First-principles data

At the DFT (LDA) level, a freestanding sheet of MgCdCl4 (space group No. 13) (2 layers) shows a calculated direct gap E_g,dir of 3.943 eV.
At the PBE0@PBE level, HfZrO4 (space group Pc) shows a calculated direct gap E_g,dir of 6.982 eV.
According to DFT (r2SCAN), BiSbSeTe2 (space group No. 6) has a calculated direct gap E_g,dir of 0.411 eV.
At the WC level, a SnSi2Ge3(11-20) slab (space group No. 156) (6.0 Å film, hydrogen-capped) shows a calculated direct gap E_g,dir of 1.484 eV.
At the HSEsol level, 4H-zinc(II) sulfide shows a calculated direct gap E_g,dir of 3.123 eV. In the lab, ZnS (P63mc) shows a band gap of 3.85 eV (4H).
At the hybrid DFT (HSE06) level, a β-lutetium disilicate(110) slab (5.3 Å film) shows a calculated direct gap E_g,dir of 5.222 eV. Experiment gives bulk Lu2Si2O7 (C2/m) an optical gap of 7.15 eV (10 K, exciton peak in synchrotron VUV luminescence excitation).
At the DFT (PBEsol) level, the (010) surface of In2GaPAs2 (space group Cm) (6.2 Å film) shows a calculated direct gap E_g,dir of 0.846 eV.
According to HSE06@PBE, a B1 caesium chloride(001) slab (3.4 Å film) has a calculated direct gap E_g,dir of 5.624 eV. Measurements on bulk CsCl (CsCl type, Pm-3m) find a band gap of 8.3 eV (mostly low-temperature values).
At the DFT (PBE) level, hexagonal diamond elemental silicon shows a calculated direct gap E_g,dir of 1.081 eV. In the lab, Si (Fd-3m) shows a smallest direct gap of 3.4 eV (300 K).
At the DFT (PBE) level, a freestanding sheet of W2SSe3 (space group No. 10) (2 layers) shows a calculated direct gap E_g,dir of 1.407 eV.
According to PW91, the (110) surface of zinc-blende SiGe (space group F-43m) (3.9 Å film, hydrogen-capped) has a calculated direct gap E_g,dir of 2.170 eV.
According to hybrid DFT (HSE06), a B2AsSb(11-20) slab (space group No. 160) (3.5 Å film) has a calculated direct gap E_g,dir of 2.179 eV.